Simulation summary

Formula	Symmetry	Case	Functional	Remark	Result	experiment
SnIn₂Cu₆Sb	Pmm2	on the lattice of Ni6In2SnSb	PBEsol	-	density of electronic states g(E) within roughly 0.2 eV on either side of the Fermi level 0.284 states/eV per atom	-
C₂₆H₁₈Se₂	P1̄	at 2 GPa	r2SCAN+D3(BJ)	doubtful: two programs disagree under rVV10	m_e* 5.57 m₀	-
Au₂NiPd₃	P4/mmm	spins alternating (100) planes	PBEsol	-	density ρ 14.56 g/cc; mean nearest-neighbor separation 2.671 Å	-
In3Se4	R-3m	-2.4% uniaxial strain along [1-100]	HSE06+D3(BJ)	-	theoretical band gap 0.00 eV	In3Se4 (phase not stated): optical gap 0.55 eV (approximate, self-doped n-type)
CH₄N₂Se	P4/nmm	at 2 GPa	r2SCAN+D3(BJ)	-	mean atomic volume 10.8 Å³ per atom	-
C₁₀H₁₄O₄Pt	P1̄	at 4 GPa	r2SCAN+D3(BJ)	-	m_e* 2.27 m₀	-
TiCu₂Rb₂S₄	P4₂/mcm	+0.5% biaxial strain in the (001) plane	HSE06	-	theoretical E_g^dir 3.019 eV	-
Ir₃Nb	Pm3̄m	-	TM	-	theoretical band gap 0.00 eV	-
PdBa₂Se	R3̄m	-	PBEsol	-	K_0 36 GPa	-
AlRhSr₂	R3m	-	r²SCAN	-	length of lattice vector a 4.283 Å; lattice parameter c 25.14 Å; density ρ 3.807 g/cc; mean nearest-neighbor separation 2.884 Å	-
BaCr2GaO8	P-3	spins ferromagnetic	r²SCAN	-	length of lattice vector a 5.155 Å; lattice parameter c 7.349 Å; density ρ 4.311 g/cc; mean nearest-neighbor separation 1.802 Å	-
CsCl-type ZrZn	-	-	r²SCAN	-	formation energy from the elements -0.33 eV per atom	-
tantalum phosphide (TaP)	I4₁md	+0.8% uniaxial strain along [110]	OFR2	-	strain energy 1.112 meV per atom; σ_uniaxial (tensile > 0) 3.095 GPa	-
ordered HfTiCdAl₀.₅Ga₀.₅	Pmm2	-	HSE12	-	density of electronic states g(E) within roughly 0.4 eV on either side of the Fermi level 0.568 states/eV per atom	-
HgSrS₂O₈	R3̄	-	DD-r2SCANH	-	theoretical E_g^dir 6.691 eV	-
Ti4Mn3Ru	Pmmm	on the lattice of V4Mn3Ru	r²SCAN	-	mean nearest-neighbor separation 2.473 Å; average distance from the Ti site to its first coordination shell 2.641 Å	-
Sr2Os4GeP3	Amm2	at 6 GPa	r²SCAN	-	largest Os–ligand distance in the first coordination shell 2.456 Å; ΔV/V_0 -6.299 %	-
calcium selenide (CaSe)	R3̄m	-	vdW-DF-cx	-	theoretical band gap 2.52 eV	CaSe (NaCl type, Fm-3m): band gap 3.85 eV (single crystal, 2 K, indirect, X conduction band to Γ valence band)
Ag₅Pd₄	C2/m	-	vdW-DF	-	mean atomic volume 17.8 Å³ per atom	-
anti-Ruddlesden–Popper Bi₂Ca₄O	-	+1.5% uniaxial strain along [100], other dimensions held	HSE12	-	theoretical E_g^dir 1.995 eV	-
AuFe₄GeC₂	P6̄m2	-	LDA	-	density of electronic states g(E) within roughly 0.2 eV on either side of the Fermi level 0.790 states/eV per atom; spin polarization P close to the Fermi level -28.95 %; maximum local spin moment 1.392 Bohr magnetons	-
TiPb₂O₃F₂	P4/nmm	-	PBEsol	-	m_e* 0.84 m₀	-
Ca2MgSi2O7	P-421m	-	WC	doubtful: it includes the strain energy of another functional's geometry	formation energy from the elements -2.99 eV per atom	formation enthalpy -3877.2 kJ/mol (akermanite, 298 K)
iron disilicide (FeSi₂)	Cmce	+3% biaxial strain in the (100) plane, other dimensions held	TASK	-	theoretical E_g^dir 1.089 eV	unstrained FeSi2 (β, Cmce): smallest direct gap 0.89 eV (85 K, optical measurements)
Ag₆AsPO₈	R3	-4.5% biaxial strain in the (10-10) plane, other dimensions held	GW (G0W0 from PBE)	-	theoretical band gap 1.25 eV	-
Nb2Co3Zn2	R-3m	no spin	LDA	-	density of electronic states g(E) within roughly 0.4 eV on either side of the Fermi level 0.651 states/eV per atom	-
C₁₄H₁₂O₈S₄	P1̄	+1% uniaxial strain along [001]	rVV10	doubtful: the cell isn't fully relaxed	harmonic mean of the directional hole effective masses 2.157 m₀; strain energy 0.116 meV per atom; σ_uniaxial (tensile > 0) 0.193 GPa	-
NbLi₂F₆	P3̄1m	-	r2SCAN+D3(BJ)	-	density of electronic states g(E) within roughly 0.2 eV on either side of the Fermi level 1.465 states/eV per atom	-
Li₂RbTlTeSe	Pm	-	HSEsol	-	theoretical E_g^dir 2.150 eV	-
BaLuCuFeO5	P4mm	+1.5% uniaxial strain along [110]	PBEsol+SOC	not the ground state	magnetization M 0.51 μ_B/atom	-
SnCo₂Ti	P4/mmm	+1% biaxial strain in the (001) plane	mBEEF	-	magnetization M 0.52 μ_B/atom	unstrained SnCo2Ti (Fm-3m): saturation moment per atom 0.49 μB
InB3N3P	Amm2	-	PBEsol	-	largest In–ligand distance in the first coordination shell 2.226 Å	-